{"formula": "Ba4Cu3Ge20", "sg": "Pm-3n, #223", "xc": "r2SCAN+D3", "cell parameter a [angstrom]": 10.624, "lab value": "a = 10.676 Å (diffraction)"}
{"formula": "monticellite (CaMgSiO4)", "sg": "Pnma", "xc": "PBEsol", "second-order elastic constant C33 [GPa]": 222, "second-order elastic constant C44 [GPa]": 60.7, "second-order elastic constant C66 [GPa]": 49.2}
{"formula": "Heusler Ni2HfGa", "xc": "r2SCAN-L", "formation enthalpy [eV/atom]": -0.5}
{"formula": "metallic lead", "sg": "Fm-3m, #225", "xc": "PET-OMAD, Reuss's bound at 300 K, on a structure that the potential relaxed and DFT didn't", "bulk modulus K [GPa]": 35, "lab value": "bulk modulus = 43 GPa (300 K)"}
{"formula": "fluorite calcium fluoride", "xc": "LDA", "formation enthalpy [eV/atom]": -4.2, "lab value": "formation enthalpy = -1215 kJ/mol (fluorite, 298 K)"}
{"formula": "triclinic thallium antimony sulfide", "xc": "r2SCANh", "mean atomic volume [Å³/atom]": 28, "lab value": "volume = 26.66 Å³/atom (diffraction)"}
{"formula": "silver tungsten oxide", "sg": "Pnn2, #34", "xc": "HSE06+D3", "remark": "the highest polar mode's", "zone-center TO phonon frequency [cm-1]": 929}
{"formula": "K3Nb2AsSe11", "sg": "Cc, #9", "xc": "SCAN", "cell parameter a [angstrom]": 15.006, "lattice parameter b [angstrom]": 13.106, "lattice parameter c [angstrom]": 9.982, "unit-cell angle β [deg]": 99.98}
{"formula": "rock salt neodymium mononitride", "xc": "HSEsol", "remark": "4f levels left out", "calculated band gap [eV]": 0.5}
{"formula": "erbium(III) chloride", "sg": "C2/m, #12", "xc": "vdW-DF-cx", "mean atomic volume [Å³/atom]": 30}
{"formula": "TmPt2", "sg": "Fd-3m", "case": "on the r2SCAN structure", "xc": "RPA", "formation enthalpy [eV/atom]": -1.1}
{"formula": "perovskite barium tin oxide", "xc": "HSEsol", "remark": "of the electrons alone, at long wavelengths", "index of refraction (n)": 2.02, "n_max − n_min": 0.000, "lab value": "refractive index = 2.09 (cubic perovskite, single crystal, at 600 nm)"}
{"formula": "monoclinic lithium metaborate", "xc": "HSE06", "cell parameter a [angstrom]": 5.668, "lattice parameter b [angstrom]": 4.352, "lattice parameter c [angstrom]": 6.611, "unit-cell angle β [deg]": 110.40, "lab value": "a = 5.853, b = 4.346 Å (monoclinic, infinite BO2 chains, single crystal, P2_1/c setting, single-crystal XRD, on the paper's own axes)"}
{"formula": "Ni3Sn4", "sg": "C2/m, #12", "xc": "LDA", "isotropic shear modulus [GPa]": 58.5, "isotropic Young's modulus [GPa]": 152, "aggregate Poisson's ratio": 0.298, "second-order elastic constant C11 [GPa]": 218, "second-order elastic constant C12 [GPa]": 83.7, "second-order elastic constant C13 [GPa]": 78.8, "lab value": "shear modulus = 50 GPa (293 K, from Young's modulus and Poisson's ratio measured in compression), Young's modulus = 135.3 GPa, Poisson's ratio = 0.33 (static compression test)"}
{"formula": "monoclinic Li2ZrO3", "sg": "C2/c", "xc": "HSE06", "mean atomic volume [Å³/atom]": 10}
{"formula": "dithallium tritelluride", "sg": "Cc, #9", "xc": "LAK", "formation enthalpy [eV/atom]": -0.2, "lab value": "Tl2Te3 (C2/c): formation enthalpy = -90.2 kJ/mol (at 298 K, by electromotive force measurements)"}